According to DFT (PBE), Pb3Sn2Se2Te3 (I4mm, No. 107) (+3% [110] uniaxial strain, lateral dimensions fixed) has a mean distance to the nearest neighbour of 3.030 Å, a shortest distance from Sn to its first shell of neighbours of 3.039 Å and a longest distance from Sn to its first shell of neighbours of 3.373 Å. According to DFT (PBE), cubic PbTiO3 (Pm-3m) (remark: without LO-TO splitting) has a highest zone-center phonon of 464 cm-1. Measurements on PbTiO3 (tetragonal perovskite, P4mm) find a highest zone-centre phonon of 626.8 cm⁻¹ (ceramic, 300 K, unpolarised Raman). At the DFT (LDA) level, Hf2CoNiSi2 (R3m, No. 160) (uniaxial strain ∥ [0001]: -0.5%) shows a magnetic moment of 0.00 μB/atom. According to SevenNet-0 (machine-learned potential), Ti2TaVSi4 (Pmm2) (+0.5% biaxial strain in the (001) plane) (remark: doubtful: it relaxed to a cell whose proportions differ from the given one's by over 8%) has a volume of 15.3 Å³/atom.